Simulation summary

Within N12, V3 Zn2 (I4/mmm) is found to have a theoretical energy band gap of 0.0 eV. Ga2SSe2 (Immm) was studied in r²SCAN, where its mass per unit volume equals 5.249 g/cc, its avg. NN distance rNN equals 2.498 Å, its a-axis length equals 3.533 Å, its lattice constant b equals 5.399 Å, its unit cell dimension c equals 10.93 Å and its average distance from the Ga site to its 6 nearest neighbors equals 2.568 Å. B1 S2 Se1 Y4 (Imma) (Imma order with 62% unlike pairs) was studied in HSE, where its density of states within about 0.4 eV of the Fermi energy equals 0.271 states/eV per atom. Within LDA, CoPt7 (Fm-3m) (+2% biaxial strain in the (001) plane, other dimensions held) is found to have a theoretical energy band gap of 0.0 eV. Measurements on unstrained Ga1 S1 (phase not stated) find a band gap of 2.53 eV (single crystal, 298 K, indirect). Ga1 S1 (Fm-3m) (on the lattice of GaSe) was studied in HSE, where its theoretical energy band gap equals 0.0 eV. Within HSE, Ca1 Cu2 Se2 (P-3m1) is found to have a CBM effective mass of 0.16 mₑ. Within PET-OMat-S (machine-learned potential), Co6BGa2 (P-62m) is found to have an average volume per atom of 11 A^3/atom. Within r²SCAN, Ge3 Ti4 V1 (I4/mcm) is found to have an a-axis length of 9.915 Å, a unit cell dimension c of 5.008 Å, a mass per unit volume of 6.211 g/cc, an avg. NN distance rNN of 2.582 Å, a shortest Ge–X distance (X in the first shell) of 2.504 Å and a first-shell Ge bond distance (max.) of 2.876 Å. Within r²SCAN, Ge2 Nb1 Si2 Ti1 (C2) is found to have a shortest Ti–X distance (X in the first shell) of 2.608 Å and a first-shell Ti bond distance (max.) of 3.314 Å. Hf3 S6 Se2 W1 (C2/m) was studied in r2SCAN+rVV10, where its mass per unit volume equals 6.800 g/cc, its avg. NN distance rNN equals 2.511 Å, its a-axis length equals 24.64 Å, its lattice constant b equals 3.551 Å, its unit cell dimension c equals 6.165 Å and its β angle of the conventional unit cell equals 104.4 degrees. Within LDA, Cs2TaBr6 (Fm-3m) is found to have an enthalpy of formation of -1.7 eV per atom. Mg1 S1 Se4 Zn4 (I-4m2) was studied in GGA-PBEsol, where its reciprocal of the direction-averaged inverse hole effective mass equals 0.299 mₑ, its arithmetic mean of the Voigt and Reuss shear moduli equals 25.21 GPa, its Young's modulus E in the Hill approximation equals 66.80 GPa, its C11 equals 106.1 GPa and its C12 equals 31.41 GPa. Within LDA, ScGaMgO4 (R3m) is found to have an enthalpy of formation of -3.0 eV per atom. Ge1 Si2 Sn1 (C2/m) was studied in GFN1-xTB (tight binding) (remark: doubtful: a label or description may not fit the structure that was computed), where its average volume per atom equals 26 A^3/atom. Al3 Ni1 W2 (R-3m) was studied in SevenNet-0 (machine-learned potential) (remark: without LO-TO splitting), where its top zone-centre optical mode equals 459 cm-1. Within PBEsol+D3, Cs2 Hg1 Rb2 Sb2 (R-3m) (-1% biaxial strain in the (0001) plane) is found to have a reciprocal of the direction-averaged inverse hole effective mass of 1.155 mₑ. Hf1 Si1 V1 (P-62m) was studied in r²SCAN, where its average volume per atom equals 16 A^3/atom. Within EAM (force field), TaMoFe4 (P-3m1) is found to have a wavenumber of the lowest-lying optical phonon at the Brillouin zone centre (negative if imaginary) of 94.66 cm-1. Cu1 Mn1 Sc4 Se8 (R3m) was studied in PET-OMat-S (machine-learned potential), where its arithmetic mean of the Voigt and Reuss shear moduli equals 15.01 GPa, its Young's modulus E in the Hill approximation equals 41.52 GPa, its C11 equals 88.96 GPa, its C12 equals 51.70 GPa, its C13 equals 41.92 GPa and its C33 equals 86.07 GPa. TaNb6 (I4/mmm) (+0.8% biaxial strain in the (001) plane) was studied in MACE-MPA-0 (machine-learned potential), where its energy relative to the unstrained structure equals 1.596 meV atom⁻¹ and its average of the two in-plane principal stresses (tension taken as positive) equals 1.707 GPa. In1 O7 Sc1 Si2 (Imma) (-3% biaxial strain in the (001) plane, other dimensions held) was studied in HSE12s, where its theoretical energy band gap equals 5.4 eV. Within r²SCAN, Lu1 Nb1 O4 (I4₁/amd) is found to have a reciprocal of the direction-averaged inverse hole effective mass of 1.485 mₑ, an arithmetic mean of the Voigt and Reuss shear moduli of 42.64 GPa, a Young's modulus E in the Hill approximation of 116.5 GPa, a C11 of 263.9 GPa and a C12 of 72.89 GPa. When TaNi3 (Pmmn) is measured, a = 4.25, b = 5.114, c = 4.542 Å (diffraction, on the paper's own axes). TaNi3 (Pmmn) was studied in r²SCAN, where its a-axis length equals 4.211 Å, its lattice constant b equals 5.063 Å, its unit cell dimension c equals 4.509 Å, its mass per unit volume equals 12.33 g/cc, its avg. NN distance rNN equals 2.505 Å and its shortest Ni–X distance (X in the first shell) equals 2.494 Å. Within GGA-PBEsol, Ag6 Al1 In1 Mg8 (I4/mmm) is found to have a density of states within about 0.4 eV of the Fermi energy of 0.296 states/eV per atom.